DFT results

tetragonal Er$_2$Pd$_2$Pt$_4$B in P4/mmm was studied in DFT (r2SCAN) (remark: 4f moments left out), where its magnetization M equals 0.00 μ_B/atom.

The (310) surface of ScRh3B in Pm-3m was studied in r2SCAN+rVV10, where its workfunction equals 4.51 eV.

The (110) surface of Ni7Zn6Ge2 in Fd-3m was studied in RPBE (remark: on the Ni3Zn3Ge side of (110), O next to Ni and Zn, H to Ni), where its RPBE dissociative adsorption energy of H$_2$O (adjacent fragments) equals -0.54 eV.

monoclinic Cu$_2$ZrSe$_2$S in C2/m was studied in hybrid DFT (HSE06), where its calculated smallest direct gap equals 1.43 eV and its calculated band-gap energy (incl. SOC) equals 1.15 eV.

Ga2(SO4)(TeO3)(OH)2 in P21/m was studied in DFT (r2SCAN), where its r2SCAN electronic dielectric constant equals 3.21.

the (100) triclinic Sr$_{16}$MoSi$_7$O$_{32}$ surface in P1 was studied in DFT (PBEsol), where its γ$_{surf}$ equals 0.88 J m-2.

A cadmium self-interstitial ($\mathrm{Cd_{i}}$) in cubic Cd$_3$ZnSe$_4$ in P$\bar{4}$3m was studied in the study of a defect in DD-RSH-CAM (with r2SCAN+rVV10's lattice and size correction), where its DD-RSH-CAM donor ionization energy equals 0.07 eV and its deepest defect level from the nearest band edge (DD-RSH-CAM) equals 0.07 eV.

orthorhombic HfNb$_3$C$_4$ in Cmmm was studied in DFT (r2SCAN), where its mean atomic volume equals 11.5 Å3/atom.

orthorhombic PbSb$_2$O$_6$ (lead metaantimonate) in Pnma (non-spin-polarized) was studied in DFT (r2SCAN), where its mean atomic volume equals 13.3 Å3/atom. Experiment gives PbSb2O6 (P-31m) a volume of 14.54 Å³/atom (diffraction).

LiY5Mo2O12 in Cm was studied in r2SCAN+U, where its energy to create one oxygen vacancy on a crystal facet equals 4.00 eV.

Within DFT (r2SCAN), the (001) surface of LaAsO4 in I41/a is found to have an E$_{ads}$(H$_2$O) on a metal or metalloid ion of -1.01 eV, an E$_{ads}$(NH$_3$) on a metal or metalloid ion of -0.91 eV and a ΔΔE_ads(H$_2$O − NH$_3$) at a metal/metalloid ion site of -0.10 eV.

Within DFT (r2SCAN), the (110) surface of Co2N in P4/mmm is found to have a γ$_{surf}$ of 1.18 J m-2.

Within r2SCAN+rVV10, a neutral copper vacancy (VCu) in orthorhombic CuHgInTe$_3$ in C222$_1$ (in the copper-rich limit) is found to have a formation energy E$_f$ of 0.19 eV.

Within DFT (r2SCAN), trigonal Zr$_6$CN in P$\bar{3}$1c is found to have a mean atomic volume of 18.7 Å3/atom.

tetragonal FeCo$_2$ in I4/mmm was studied in DFT (r2SCAN), where its formation energy from the elements equals -0.14 eV atom⁻¹.

hexagonal DyPdZn in P$\bar{6}$2m was studied in DFT (r2SCAN) (remark: 4f levels left out), where its calculated bandgap energy equals 0.00 eV.

Within DFT (r2SCAN), the (110) orthorhombic NaAlP$_2$S$_6$ surface in Fdd2 is found to have a γ$_{surf}$ of 0.22 J m-2.

monoclinic HfZrO$_4$ (HZO) in P2$_1$/c was studied in r2SCAN+rVV10, where its mass per unit volume equals 7.31 g/cm³, its energy above the convex hull of competing phases equals 65 meV atom⁻¹ and its atomisation energy per atom equals 7.78 eV atom⁻¹.

The (010) surface of LiSc2O3 in Immm was studied in r2SCAN+rVV10, where its γ$_{surf}$ equals 1.31 J m-2.

hexagonal Hf$_5$GaSn$_3$ in P6$_3$/mcm was studied in DFT (r2SCAN), where its mean atomic volume equals 20.7 Å3/atom.

Within DFT (r2SCAN), Y5Pd2Te2 in Cmce (remark: the magnetic order is undecided) is found to have a magnetization M of 0.05 μ_B/atom.

Within DFT (r2SCAN), tetragonal Co$_{14}$Pd in P4$_2$/mnm is found to have a bulk modulus of 209 GPa.

Within RPBE, the (112) orthorhombic LaNiIn$_4$ surface in Cmcm (remark: on (112), next to In, La and Ni) is found to have a RPBE energy barrier for dissociative chemisorption of N$_2$(g) of 1.49 eV, a ΔE‡(N$_2$* dissociation, RPBE) of 1.92 eV, a transition-state energy E$_{TS}$ for dissociative adsorption of N$_2$ with the RPBE functional of 1.485 eV and a RPBE dissociative adsorption energy of N$_2$ (adjacent fragments) of 0.28 eV.

Within derived from a search for surface states (r2SCAN), orthorhombic BaHf$_4$N$_6$ in Cmcm is found to have a surface-to-bulk band gap ratio (semilocal DFT) of 65 %.

the (110) cubic Fe$_9$Co$_7$ surface in Pm$\bar{3}$m was studied in DFT (r2SCAN), where its r2SCAN-calculated oxygen adsorption energy ΔE_O equals -1.08 eV, its r2SCAN-calculated nitrogen adsorption energy ΔE_N equals -0.84 eV and its difference in adsorption energies (N minus O) at the r²SCAN level equals 0.236 eV.

Within hybrid DFT (HSE06), orthorhombic Ca$_5$Ga$_2$As$_6$ in Pbam is found to have a calculated smallest direct gap of 0.71 eV and a calculated band-gap energy (incl. SOC) of 0.69 eV.

the (0001) trigonal CaLaNi$_2$Si$_2$ surface in P$\bar{3}$m1 was studied in DFT (r2SCAN), where its molecular NH$_3$ adsorption energy (DFT, r2SCAN) equals -0.79 eV.

Within DFT (r2SCAN), Ti5NbC5 in C2/m is found to have a modulus of rigidity of 167 GPa and a Young's modulus of 406 GPa.

Within r2SCANh, monoclinic Ca$_8$ZrTi$_{15}$O$_{40}$ in Cm is found to have a calculated band-gap energy (incl. SOC) of 4.39 eV, a mass per unit volume of 3.58 g/cm³ and an energy above the convex hull of competing phases of 41 meV atom⁻¹.

monoclinic ScVO$_4$ (scandium vanadate) in P2/c was studied in DFT (r2SCAN), where its bulk modulus equals 158 GPa. Experimentally, ScVO4 (zircon, I41/amd) has a bulk modulus of 178 GPa (300 K, high-pressure powder XRD).

tetragonal Li$_4$OBr$_2$ in I4/mmm was studied in DFT (r2SCAN), where its formation energy from the elements equals -1.83 eV atom⁻¹.

the (101) orthorhombic calcium titanium oxide surface was studied in r2SCAN+rVV10 (remark: from the mean of two faces 2.6 eV apart), where its depth of the valence band maximum below the vacuum level in semilocal DFT equals 5.77 eV and its electron affinity χ from a semilocal functional equals 2.93 eV.